Computed values

[r2SCAN+SOC] LaAuSe2 (Pnnm): V/N = 28.7 A^3/atom
[HISS] Ti2GeN (R-3m): V/N = 12.6 A^3/atom
[MS-PBEl] InGa2Al3Sb6 (Pmm2): V/N = 30.6 A^3/atom
[r2SCAN] ZrSn3S8 (R-3m): V/N = 23.8 A^3/atom
[TM] KNaCa2Cl2Br4 (Amm2): V/N = 28.4 A^3/atom
[r2SCAN] Ca2ZnY (P4mm): V/N = 31.6 A^3/atom
[PBEsol] TaNbGe (Fmmm), +2% uniaxial deformation along [001]: V/N = 16.7 A^3/atom
[optB88-vdW] Zn2PtAg (P4/mmm): V/N = 15.4 A^3/atom
[HSE06] VWGe4 (C2/m): V/N = 14.6 A^3/atom
[AM05] InNbO4 (P2/c): V/N = 12.1 A^3/atom [observed: volume = 11.96 Å³/atom (diffraction)]
[PBEsol] GaAlP2 (P-4m2), at 6 GPa: V/N = 19.1 A^3/atom
[PET-OMat-S (machine-learned potential)] A15 Ta3Sn, (001) plane strained biaxially by -2.4%: V/N = 18.4 A^3/atom [observed: unstrained Ta3Sn (Pm-3n): volume = 18.36 Å³/atom (diffraction)]
[LDA] Y2In3Al3 (Pmmm): V/N = 20.6 A^3/atom
[r2SCAN+D3(BJ)] Hf2Se3Te (Cm), at 4 GPa: V/N = 24.3 A^3/atom
[BLYP] InAl2N3 (P3m1), at 4.5 GPa: V/N = 12.5 A^3/atom
[r2SCAN+D3(BJ)-ATM+SOC] K2ThSb2 (P-3m1): V/N = 37.0 A^3/atom
[r2SCAN] TaVAl (Imma): V/N = 15.4 A^3/atom
[r2SCAN] CoPt3 (I4/mmm): V/N = 14.5 A^3/atom [observed: CoPt3 (Pm-3m): volume = 14.06 Å³/atom (diffraction)]
[PET-OMat-S (machine-learned potential)] Ni4Mg3In5 (P-43m): V/N = 19.6 A^3/atom
[r2SCAN] Ga4P2AsSb (P-42m): V/N = 22.9 A^3/atom
[PET-OMat-S (machine-learned potential)] ZrNbRu2 (P4/mmm): V/N = 16.7 A^3/atom
[HSE06] LaIrPt (Imma): V/N = 19.2 A^3/atom
[N12] TaTiVSi6 (Fmm2): V/N = 13.7 A^3/atom
[LDA] Sn2Te3 (R-3m): V/N = 30.3 A^3/atom